Pb3MgSnS5 in #107, on the lattice of Pb3CdSnS5
functional: DFT (PBEsol)
mean distance to the nearest neighbour: 2.695 Å
mean distance from the Mg site to its 6 nearest neighbours: 2.779 Å

WRuIr2O8 in Cmmm, +0.5% biaxial strain in the (010) plane
functional: PET-OMat-S (machine-learned potential)
energy relative to the unstrained cell: 1.018 meV/atom
mean in-plane stress, positive in tension: 2.929 GPa

Ti3Nb2WN6 in Cmmm
functional: DFT (PBEsol)
density of states within about 0.4 eV of the Fermi level: 0.486 states/eV per atom

rock-salt vanadium carbide
functional: PET-OMAD-S (machine-learned potential)
bulk modulus: 284 GPa

γ-CuBr in F-43m, +2% uniaxial strain along [111]
functional: r2SCAN meta-GGA
remark: without LO-TO splitting
top optical phonon: 137 cm-1
experimental value: unstrained CuBr (F-43m): highest zone-centre phonon 135 cm⁻¹ (77 K, inelastic neutron scattering)

InBSb2 in #115
functional: PET-MAD-S 1.6 (machine-learned potential)
elastic constant C44: 41.07 GPa
Poisson's ratio (Hill average): 0.288
Vickers hardness (empirical estimate): 4.597 GPa
longitudinal speed of sound in a polycrystal: 4.129 km/s
transverse speed of sound in a polycrystal: 2.253 km/s
elastic Debye temperature: 254.0 K

Hf3CN2 in P-3m1, +2% uniaxial strain along [0001], other dimensions held
functional: DFT-LDA
density of states within about 0.2 eV of the Fermi level: 0.269 states/eV per atom
energy relative to the unstrained cell: 6.634 meV/atom
uniaxial stress, positive in tension: 9.485 GPa

marcasite-type iron diselenide
functional: DFT (PBEsol)
remark: doubtful: the gap is so narrow that the bands may be inverted
hole mass (harmonic mean over directions): 0.795 m_e

Sc4InN5 in R-3m, +3% biaxial strain in the (0001) plane, other dimensions held
functional: DFT (PBEsol)
remark: doubtful
energy relative to the unstrained cell: 30.74 meV/atom

InGaAl2O6 in #8
functional: DFT (PBE)
lattice constant a: 11.46 Å
lattice constant b: 3.158 Å
lattice constant c: 6.808 Å
density: 4.795 g/cm³
mean distance to the nearest neighbour: 1.850 Å
β of the conventional cell: 109.8 °

GaAlNSb in #160, at 8 GPa
functional: PBE+D3(BJ)
remark: doubtful: the k-mesh, or the interpolation on it, may be too coarse
density of states within about 0.2 eV of the Fermi level: 0.253 states/eV per atom
mean Fermi velocity: 8.595 10⁵ m/s

hunchunite (Au2Pb), +2.4% biaxial strain in the (110) plane
functional: DFT-LDA
remark: without LO-TO splitting
top optical phonon: 201 cm-1